Within DFT-HSE06, InGa3P4 (Pm) (at 1.5 GPa) is found to have a lattice parameter a of 6.437 Å, a unit-cell parameter b of 3.900 Å, a c of 6.781 Å, a D_calc of 4.369 g/cm3, a mean nearest-neighbor separation of 2.371 Å and a d_min(In–first shell) of 2.481 Å. Within DFT-HSE06, CoPt3 (Pm-3m) (biaxially strained by +3% in the (001) plane, cell otherwise fixed) is found to have a theoretical E_gap of 0.00 eV. Within rVV10, Sn5GeAs6 (Cm) is found to have a cell volume per atom of 28.6 A^3/atom. Zr3C (Immm) (lattice fixed to that of Ti3C) was studied in DFT-r2SCAN, where its density of states N(E) averaged over approximately E_F ± 0.2 eV equals 0.774 states/eV per atom, its average electron speed at the Fermi level equals 3.799 10⁵ m/s, its Drude plasma energy ħω_p averaged over directions equals 5.122 eV and its bulk resistivity × MFP, directional mean equals 9.213 10⁻¹⁶ Ω m². Within DFT-r2SCAN, chalcopyrite BeSiN2 (at 2.5 GPa) is found to have a cell volume per atom of 8.3 A^3/atom. In the lab, BeSiN2 (Pna21) at ambient pressure shows a volume of 8.36 Å³/atom (diffraction). Within DFT-HSE06, V6Mo3MnCr2 (Cmmm) is found to have a density of states N(E) averaged over approximately E_F ± 0.4 eV of 0.586 states/eV per atom, a frequency of the highest optical mode at Γ in the computed cell of 355.4 cm-1 and a mixing energy relative to V2MoCr and V2MoMn in the P4/mmm structure of -5.292 meV/atom. PtAg3 (Pm-3m) (at 4 GPa) was studied in DFT-HSE06, where its cell volume per atom equals 16.3 A^3/atom. VNb2 (I4/mmm) (lattice fixed to that of VMo2) was studied in DFT-HSE06 (remark: without LO-TO splitting), where its highest phonon wavenumber at q = 0 (without LO–TO splitting) equals 241 cm-1. BaInSiF (P4/nmm) was studied in PET-MAD-S 1.6 (machine-learned potential), where its elastic stiffness constant C44 equals 23.73 GPa, its ν_H equals 0.281, its longitudinal acoustic velocity (polycrystalline average) equals 3.759 km s⁻¹, its isotropic aggregate V_S equals 2.073 km s⁻¹ and its θ_D^el equals 238.4 K. Within MACE-MPA-0 (machine-learned potential), La2Sr2S3OCl2 (Pm) is found to have a cell volume per atom of 37.4 A^3/atom. Within DFT-r2SCAN, WCoIr (Imm2) is found to have a formation enthalpy of -0.07 eV atom⁻¹. Hf4PtS6Se4 (P3m1) was studied in PET-MAD-S 1.6+D3(BJ) (machine-learned potential), where its elastic stiffness constant C44 equals 9.98 GPa and its ν_H equals 0.234.